Simulation summary

GLLB-SC run on Hf2Pt2S7Se [Cm, monoclinic], same cell size and shape as Hf2Sn2S7Se finished: me* = 0.53 m0
GGA-PBEsol run on InGa2AlO6 [R3, rhombohedral] finished: computed lowest direct band-gap energy E_dir = 2.841 eV
GGA-PBEsol run on spinel Ni3O4, +3% equibiaxial strain in (001), other strain components zero (remark: without LO-TO splitting) finished: highest optical phonon frequency at Γ = 582 cm-1
GGA-PBEsol run on In5AlN6 [P-4m2, tetragonal], +2.25% biaxial strain parallel to (001) finished: total energy per atom referenced to zero strain = 6.128 meV per atom, mean in-plane stress σ∥ (positive = tensile) = 3.076 GPa
GGA-PBEsol run on Cr3Se4 [C2/m], on the lattice of Cr3Te4 finished: net magnetization = 1.43 μB/atom
r2SCAN+rVV10 run on Sr2HfSnO6 [P4/mmm, tetragonal] finished: formation enthalpy = -3.11 eV atom⁻¹
GGA-PBEsol run on LiLu4AlS8 [F-43m, cubic] finished: cell parameter a = 10.73 Å, ρ = 5.325 g/cm³, mean nearest-neighbor separation = 2.429 Å
GGA-PBEsol run on Hf5SiN8 [F-43m, cubic] (remark: doubtful) finished: ε(0) = 71.7
MACE-MPA-0 (machine-learned potential) run on CdHgSSe [P3m1, trigonal] (remark: without LO-TO splitting) finished: highest optical phonon frequency at Γ = 223 cm-1
GGA-PBE run on tin dioxide [P3_221, trigonal] finished: isotropic shear modulus μ (Hill approximation) = 6.60 GPa, E_VRH = 17.36 GPa, C11 = 20.19 GPa, C12 = 11.51 GPa, C13 = 9.83 GPa; vs observed: SnO2 (P42/mnm): shear modulus 98 GPa (polycrystal, 293 K), Young's modulus 233 GPa
GGA-PBE run on TaSiCSn [Pmm2, orthorhombic], at 20 GPa finished: average DOS within approximately ±0.2 eV of the Fermi level = 0.429 states/eV per atom
rVV10 run on SnTiS2Se2 [P3m1, trigonal] finished: lowest optical phonon frequency at Γ (imaginary shown as negative) = 25.02 cm-1
GGA-PBE run on ZrTiN2 [R-3m] finished: average DOS within approximately ±0.2 eV of the Fermi level = 0.379 states/eV per atom
r2SCAN+rVV10 run on Pb3Si4C3Ge4 [R3m, rhombohedral] finished: formation enthalpy = 0.50 eV atom⁻¹
MS2 run on 2H-Si0.5Ge0.5 finished: V/N = 21.4 Å³ per atom
GGA-PBE run on rhombohedral perovskite lanthanum gallate, +1.2% biaxial strain parallel to (0001) finished: lowest optical phonon frequency at Γ (imaginary shown as negative) = 45.96 cm-1
PET-OMat-S (machine-learned potential) run on stishovite (silica) [P4_2/mnm, tetragonal] finished: V/N = 8.1 Å³ per atom; vs observed: volume 7.77 Å³/atom (300 K, diffraction)
bond-order (force field) run on ordered Cd0.2Zn0.8Te [I-4m2, tetragonal], uniaxially strained by +1% along [001], zero transverse strain finished: total energy per atom referenced to zero strain = 0.635 meV per atom, uniaxial stress (tension positive) = 0.705 GPa
GGA-PBEsol run on TbCo2Ni3 [Cmmm, orthorhombic], -2% biaxial strain parallel to (100) finished: computed E_gap = 0.00 eV
HSE06@PBE run on ordered SnS0.6Se1.4 [Cm, monoclinic] finished: computed lowest direct band-gap energy E_dir = 1.398 eV
GGA-PBE run on Cu5Sn3 [P-6m2] finished: V/N = 17.4 Å³ per atom
Tersoff (force field) run on Ge [P43212], +1.2% uniaxial strain along [110] finished: total energy per atom referenced to zero strain = 0.642 meV per atom, uniaxial stress (tension positive) = 0.786 GPa
GGA-PBE run on ZnSiS3 [R3c], +2% uniaxial strain along [0001] finished: V/N = 17.6 Å³ per atom
MS2 run on ordered GaSe0.5S0.5, freestanding sheet (remark: doubtful) finished: electron affinity = 3.54 eV
TPSS run on ordered Ge0.25Si0.75O2 [C2, monoclinic], [010] axis strained uniaxially by +0.8% finished: computed E_gap = 5.18 eV
rev-vdW-DF2 run on Hf2VS6, freestanding sheet finished: average DOS within approximately ±0.2 eV of the Fermi level = 0.464 states/eV per atom, spin polarization near the Fermi level = 95.02 %, maximum local spin moment = 0.962 μ_B
DFT-LDA run on TaNbZr2Si4 [Pmmm, orthorhombic], at 2.5 GPa finished: average DOS within approximately ±0.2 eV of the Fermi level = 0.475 states/eV per atom
optB88-vdW run on TiSnS4, freestanding sheet (remark: doubtful: the gap is so narrow that the bands may be crossed or inverted) finished: computed lowest direct band-gap energy E_dir = 0.674 eV
MACE-MPA-0 (machine-learned potential) run on HfSiCSn [Pmm2, orthorhombic] finished: lowest optical phonon frequency at Γ (imaginary shown as negative) = 50.91 cm-1
rev-vdW-DF2 run on lead(II) oxide [Cmce, orthorhombic] finished: V/N = 19.1 Å³ per atom; vs observed: PbO (P4/nmm): volume 19.64 Å³/atom (diffraction)
GGA-PBEsol run on ordered Ni2Ge0.5Si0.5 [C2/m, monoclinic] finished: average distance from the Ni site to its 10 nearest neighbors = 2.524 Å
GGA-PBE run on Hf2GeSiO8 [Cmm2] finished: ρ = 7.546 g/cm³, mean nearest-neighbor separation = 1.887 Å, cell parameter a = 6.488 Å, b lattice parameter = 6.532 Å, lattice parameter c = 6.082 Å, average distance from the Hf site to its 6 nearest neighbors = 2.077 Å